Simulation summary

Formula, Space group, System, lab value, Theory, Volume [Å³/atom]
ScYLu₂O₆, "R32, no. 155", 4.5 GPa, -, DFT (PBE), 13.5
Ba₂TiRuO₆, "P4/mmm, no. 123", -, -, DFT (PBE), 13.1
Cd₃In₂GeO₈, "Cm, no. 8", -, -, SevenNet-0 (machine-learned potential), 14.2
zinc-blende AlP, -, (001)-plane biaxial strain: +2%, -, r2SCAN meta-GGA, 20.9
PdNiAs, "P-62m, no. 189", +2.4% axial strain in the [11-20] direction, -, DFT (PBE), 14.2
Ge2Si3O10, C2, -, -, DFT (PBE), 21.9
ZnSiO₃, "R3m, no. 160", -, ZnSiO3 (C2/c): volume = 11.05 Å³/atom (diffraction), rev-vdW-DF2, 10.6
InB5P6, P-62m, at 2 GPa, -, PBE+D3(BJ), 16.1
wurtzite BAs, "P6₃mc, no. 186", -, BAs (F-43m): volume = 13.63 Å³/atom (diffraction), PBEsol+D3(BJ), 13.3
Hg2PF, R3m, -, -, DFT (PBE), 25.1
CrB-type CaSi, "Cmcm, no. 63", -, volume = 24.22 Å³/atom (diffraction), DFT-LDA, 22.2
ordered Sn₀.₃₁₂₅Ge₀.₆₈₇₅, "Pm, no. 6", (001)-plane biaxial strain: -0.8%, -, r2SCAN meta-GGA, 26.2
CaZn₂Sb₂, "P-3m1, no. 164", -, volume = 25.50 Å³/atom (diffraction), DFT (PBEsol), 24.8
Fe₂Pt₃Ni₃, "P-4m2, no. 115", -, -, DFT (PBEsol), 12.6
ordered Na₀.₅Li₀.₅TaSe₃, "R3, no. 146", -, -, DFT (PBEsol), 22.6
B82 Ni₂In, -, -, volume = 12.97 Å³/atom (diffraction), SevenNet-0 (machine-learned potential), 14.0